Calculated properties

According to BLYP, an ultrathin sheet of TiSTe (uniaxial strain of +3% parallel to the shortest primitive vector) has an energy relative to the unstrained cell of 5.961 meV/atom and a uniaxial stress, positive in tension of 1.562 N/m. At the GGA-PBE level, SrBaZr2O6 in Amm2 shows a calculated band gap of 3.25 eV. At the GGA-PBE level, GaIn3Te4 in I422, No. 97 (under 0.5 GPa pressure) shows a volume of 31.3 Å³/atom. At the GGA-PBE level, MnGe4Se2Te3 in I4mm, No. 107 (remark: doubtful) shows a density of states within about 0.2 eV of the Fermi level of 0.077 states/eV per atom and a spin polarisation near the Fermi level of 27.66 %. At the r²SCAN level, Cr4GeO8 in C2/m, No. 12 shows a magnetic moment of 0.92 μB/atom. According to GGA-PBE, CsAlSeTe in Fmmm (+3% uniaxial strain along [010], other dimensions held) has an energy relative to the unstrained cell of 1.896 meV/atom and a uniaxial stress, positive in tension of 0.569 GPa. According to GGA-PBEsol, α-VSO5 in P4/n, No. 85 (spin-polarized, FM) has a formation energy of -1.76 eV/atom. As measured, VSO5 (phase not stated) has a formation enthalpy of -1.936 eV/atom (298 K). At the r²SCAN level, Pt6Ge2Si in P-6 (-0.8% biaxial strain in the (11-20) plane) shows a lattice constant c of 3.555 Å, a density of 16.33 g/cm³, a mean distance to the nearest neighbour of 2.462 Å, a shortest distance from Pt to its first shell of neighbours of 2.381 Å, a longest distance from Pt to its first shell of neighbours of 2.988 Å and a strain normal to the (11-20) plane of 1.477 %. According to GGA-PBE, Mg2AuAg in Fm-3m (remark: doubtful; without LO-TO splitting) has a highest zone-center phonon of 248 cm-1. According to GGA-PBEsol, Ru3LiSi2 in P6/mmm, No. 191 has a formation energy of -0.06 eV/atom. At the PBE+U level, cubic PZO in Pm-3m, No. 221 shows a volume of 14.7 Å³/atom. In the lab, PbZrO3 (Pbam) shows a volume of 14.27 Å³/atom (100 K, diffraction). At the DFT-LDA level, Zr2HfCN2 in I4mm, No. 107 shows a density of states within about 0.2 eV of the Fermi level of 0.265 states/eV per atom.